Q: What does GGA-PBE give for In3GaN4 [Pm] (+1.5% biaxial strain in the (001) plane)?
A: The volume per atom is 15.2 A^3/atom.

Q: What does GGA-PBEsol give for PbFCl-type ZrOS ((110) biaxial strain, ε∥ = -3.6%, ε⊥ = 0)?
A: The calculated energy gap is 0.29 eV.

In the lab, Re3B (Cmcm) at ambient pressure shows a volume of 12.21 Å³/atom (diffraction).
Q: What does GGA-PBE give for Re3B [Cmcm] (P = 3 GPa)?
A: The volume per atom is 12.4 A^3/atom.

Measurements on SnO2 (P42/mnm) find a volume of 11.97 Å³/atom (diffraction).
Task: estimate the r²SCAN result for SnO2 [P3121].
Answer: volume per atom 16.6 A^3/atom

Task: estimate the PET-OMAD-S (machine-learned potential) result for Pt5W2Ta3 [P4/mmm] ((001) plane strained biaxially by -1.5%).
Answer: volume per atom 15.2 A^3/atom

Task: estimate the GGA-PBEsol result for Al7Rh3TiW [P312].
Answer: density of states within about 0.4 eV of the Fermi energy 0.728 states/eV per atom

Task: estimate the PET-OMat-S (machine-learned potential) result for macedonite (TiPbO3) ((110) plane strained biaxially by -1%) (remark: doubtful: it relaxed to a cell whose proportions differ from the given one's by over 8%).
Answer: strain energy Es 1.358 meV per atom and average in-plane stress (tensile positive) -1.587 GPa

Q: What does GGA-PBEsol give for HfSc2BaO6 [P4/mmm]?
A: The effective mass of electrons is 0.56 m_0.

Q: What does GGA-PBEsol give for Ni2Pd3VSiGe2 [Pm] ((001) plane strained biaxially by -2.4%)?
A: The magnetic moment per atom is 0.14 μ_B/atom.

Q: What does PET-OMat-S+D3(BJ) (machine-learned potential) give for ZrPtS4 [C2/m] (-1.5% biaxial strain in the (100) plane)?
A: The strain energy Es is 4.226 meV per atom and the average in-plane stress (tensile positive) is -2.275 GPa.

Q: What does r²SCAN give for an ultrathin sheet of SnO (uniaxial ε = -1% along the shortest lattice translation)?
A: The average distance from each atom to its closest neighbor is 2.220 Å, the thickness d from the bottommost to the topmost atom is 2.354 Å, the d_min(Sn–first shell) is 2.220 Å, the maximum distance from Sn to its first-shell neighbors is 2.231 Å and the in-plane strain perpendicular to the loading direction is 0.986 %.

Q: What does PW91 give for Ti4WC5 [R-3m]?
A: The density of states within about 0.2 eV of the Fermi energy is 0.248 states/eV per atom.

Task: estimate the PET-OMat-S (machine-learned potential) result for Al2TiLa3O9 [P4/mmm] (uniaxially strained by +2% along [110]).
Answer: volume per atom 11.6 A^3/atom

Q: What does GGA-PBE give for Pd8CoFe2Mn [Pmm2]?
A: The volume per atom is 14.5 A^3/atom.

Task: estimate the GGA-PBE result for IrCo3 [Pm-3m].
Answer: density of states within about 0.2 eV of the Fermi energy 1.428 states/eV per atom, spin polarization ratio near the Fermi energy -28.50 % and largest on-site spin moment 1.499 μB

Task: estimate the GGA-PBE result for Sc3Y2N5 [R-3m] ((0001) plane strained biaxially by -1.5%).
Answer: strain perpendicular to the (0001) plane 0.674 %